First-principles data

Task: estimate the RPBE result for HfSi3C4 (R3m).
Answer: atomic volume 12.1 Å³ per atom

Task: estimate the GGA-PBEsol result for monoclinic GeSiN2O (P21, no. 4) ((001) plane strained biaxially by +1.2%).
Answer: effective mass of electrons 0.42 m0

Q: What does LAK give for trigonal W4MoCAs4 (P3m1, no. 156) (ε_biax = -2.25% in the (11-20) plane, all other strains zero)?
A: The density of states within about 0.2 eV of the Fermi energy is 0.323 states/eV per atom.

Q: What does GGA-PBEsol give for cubic Bi2RuAlO6 (Fm-3m, no. 225) (at a pressure of 2 GPa)?
A: The density of states within about 0.2 eV of the Fermi energy is 0.435 states/eV per atom and the spin polarization ratio near the Fermi energy is -16.50 %.

Task: estimate the GGA-PBEsol result for LiBiCl6 (R-3) (-1% uniaxial strain along [0001]).
Answer: calculated smallest direct gap 0.750 eV

Task: estimate the MACE-MPA-0+D3(BJ) (machine-learned potential) result for tetragonal KLaTi2O6 (P4/mmm, no. 123).
Answer: atomic volume 12.0 Å³ per atom

Q: What does GGA-PBEsol give for tetragonal CdZn2O3 (I-4m2, no. 119) ((001) plane strained biaxially by -0.75%)?
A: The strain perpendicular to the (001) plane is 1.180 %.

Q: What does SevenNet-l3i5+D3(BJ) (machine-learned potential) give for trigonal Zn3In2Te6 (P3m1, no. 156)?
A: The ΔEf is -0.30 eV per atom.

Task: estimate the GGA-PBE result for tetragonal Be2Ta3 (P4/mbm, no. 127).
Answer: density of states within about 0.2 eV of the Fermi energy 0.769 states/eV per atom

Q: What does PET-OMAD-S+D3(BJ) (machine-learned potential) give for orthorhombic BiSeI (Pnma, no. 62) (-0.8% uniaxial strain parallel to [010])?
A: The atomic volume is 29.0 Å³ per atom.
In the lab, unstrained BiSeI (Pnma) shows a volume of 32.34 Å³/atom (293 K, diffraction).

Task: estimate the SevenNet-0 (machine-learned potential) result for Fe14CoNi (Cmmm).
Answer: atomic volume 11.7 Å³ per atom

Task: estimate the GGA-PBE result for tetragonal Al3PAs2 (I-4m2, no. 119).
Answer: incompressibility 72 GPa

Task: estimate the PBE+D4 result for Ga2Al2N3As (P3m1) (-1% uniaxial strain along [11-20]).
Answer: atomic volume 13.2 Å³ per atom

Task: estimate the GGA-PBEsol result for a sheet of TiVSnS6 (+1% biaxial strain in its plane).
Answer: net magnetic moment μ 0.07 μ_B/atom

Q: What does WC give for cubic BaSrHfTiO6 (F-43m, no. 216) ((001) plane strained biaxially by -1.5%)?
A: The energy relative to the unstrained structure is 7.806 meV per atom and the average in-plane stress (tensile positive) is -6.268 GPa.

Task: estimate the GGA-PBE result for hexagonal MgAu3 (P63/mmc, no. 194) (remark: without LO-TO splitting).
Answer: highest phonon wavenumber at q = 0 (without LO–TO splitting) 211 cm⁻¹

Q: What does GGA-PBEsol give for cubic MnFeNiAl (F-43m, no. 216)?
A: The net magnetic moment μ is 1.00 μ_B/atom.

Q: What does PET-MAD-S 1.6 (machine-learned potential) give for monoclinic CdZn3S3Se (Cm, no. 8) (ε_biax = +1.6% in the (001) plane, all other strains zero)?
A: The energy relative to the unstrained structure is 5.090 meV per atom and the average in-plane stress (tensile positive) is 2.256 GPa.

Task: estimate the LDA result for monoclinic Ge2SSe (P21/m, no. 11).
Answer: hole effective mass (harmonic mean over directions) 0.353 m0

Q: What does GGA-PBEsol give for rhombohedral HfSn3S8 (R-3m, no. 166) ((0001) plane strained biaxially by +0.5%)?
A: The strain perpendicular to the (0001) plane is -0.228 %.

Q: What does GGA-PBEsol give for Sn2Si2CGe3 (Cmm2)?
A: The density of states within about 0.4 eV of the Fermi energy is 0.059 states/eV per atom.

Task: estimate the vdW-DF-C09 result for AlBN2 (C2/m) (remark: doubtful: it relaxed to a cell whose proportions differ from the given one's by over 8%).
Answer: atomic volume 10.3 Å³ per atom

Q: What does r²SCAN give for trigonal K2IrF6 (P-3m1, no. 164)?
A: The largest local magnetic moment (spin contribution) is 0.749 μB.

Q: What does PBE0@PBE give for HgTe (P3221) (at 1 GPa)?
A: The calculated smallest direct gap is 1.693 eV.
Experimentally, HgTe (F-43m) at ambient pressure has a band gap of 0.0 eV (300 K).